SiO2 in I-4 / HSE06@PBE / calculated E<sub>gap</sub>: 7.47 eV [experiment: SiO2 (hexagonal, P3121): band gap 8.9 eV (direct)]
rock salt ZnO / GW (G0W0@PBE) / calculated E<sub>gap</sub>: 2.36 eV [experiment: ZnO (phase not stated): band gap 3.37 eV (direct, bulk, approximate)]
α-GeTe(11-20) slab in R3m, no. 160, 10.4 Å thin film / HSE06@PBE / calculated E<sub>gap</sub>: 0.88 eV [experiment: bulk GeTe (R3m): optical gap 0.5 eV]
As4Se3S3, sheet / HSE06@PBE / calculated E<sub>gap</sub>: 2.41 eV
PbZrO3 in Amm2 / HSE06@PBE / calculated E<sub>gap</sub>: 3.67 eV
Ga1 P1, (110) slab, about 10 Å thick, with arsenic in place of the outermost phosphorus / PBE0@PBE / calculated E<sub>gap</sub>: 2.05 eV
vacancy-ordered double perovskite Cs<sub>2</sub>TeI<sub>6</sub>(111) slab, 20.1 Å thin film / HSE06@PBE / calculated E<sub>gap</sub>: 1.89 eV [experiment: bulk Cs2TeI6 (Fm-3m): optical gap 1.59 eV (UV-vis reflectance)]
Sb2SeTe2 in R3m / r²SCAN+D3(BJ) / calculated E<sub>gap</sub>: 0.22 eV [experiment: Sb2SeTe2 (alloy, R-3m): band gap 0.38 eV (4.2 K, infrared transmission)]
spinel MgAl<sub>2</sub>S<sub>4</sub> / DFT-HSE06 / calculated E<sub>gap</sub>: 3.51 eV [experiment: MgAl2S4 (Pnma): band gap 4.33 eV (single crystal, 13 K, optical absorption)]
Br2 Ni1 in R-3m, no. 166, two-dimensional structure, 1-layer / HSE03 (remark: doubtful: the run may have ended in a false, metastable or unconverged electronic or spin state) / calculated E<sub>gap</sub>: 3.05 eV [experiment: Br2 Ni1 (R-3m): band gap 3.4 eV (film, 1 layer, 6 K, constant-current STS)]
Au1 Cu1 In1 in Cmcm, no. 63 / DFT-PBE / calculated E<sub>gap</sub>: 0.00 eV
Al1 Cl3 in C2/m, no. 12, two-dimensional structure, 2 monolayers / DFT-HSE06 / calculated E<sub>gap</sub>: 6.80 eV
Bi1 Ga1 Ir1 Ni1(100) slab in Pmn2<sub>1</sub>, no. 31, 7.8 Å thin film / DFT (LDA) / calculated E<sub>gap</sub>: 0.00 eV
Al3P2As in I-4m2, (100) surface, 9.9 Å film / HSE06@PBE / calculated E<sub>gap</sub>: 1.58 eV
La1 Lu1 S3 in P2<sub>1</sub>/m, no. 11 / DFT-PBE / calculated E<sub>gap</sub>: 1.89 eV
gamma-InSe in R3m, no. 160, two-dimensional structure, 2 monolayers / PBE+D3 / calculated E<sub>gap</sub>: 0.93 eV [experiment: InSe (R3m): band gap 1.48 eV (nanostructure, 5 layers, 300 K, Photoluminescence)]
Mg1 S1(10-10) slab in P6<sub>3</sub>mc, no. 186, 10.5 Å thin film / HSE06@PBE / calculated E<sub>gap</sub>: 1.36 eV
ZrSiO4 in F-43m / HSE06@PBE / calculated E<sub>gap</sub>: 6.46 eV [experiment: ZrSiO4 (body-centred tetragonal, I41/amd): band gap 6.5 eV (approximate)]
In2PAs in P1 / DFT-HSE06 / calculated E<sub>gap</sub>: 0.87 eV
Hf1 S8 Sn2 Zr1 in Pm, no. 6 / rev-vdW-DF2 / calculated E<sub>gap</sub>: 0.84 eV
Al3 In1 N4(010) slab in Cm, no. 8, 4.8 Å thin film / vdW-DF-cx / calculated E<sub>gap</sub>: 1.12 eV
Ga1 In1 Mg1 O4 in R3m, no. 160 / optB86b-vdW / calculated E<sub>gap</sub>: 2.36 eV
Ge3 O8 Sn1 in C2/m, no. 12 / PBE0@PBE / calculated E<sub>gap</sub>: 3.88 eV
B2 RuZr in Pm-3m, no. 221 / DFT-PBEsol / calculated E<sub>gap</sub>: 0.00 eV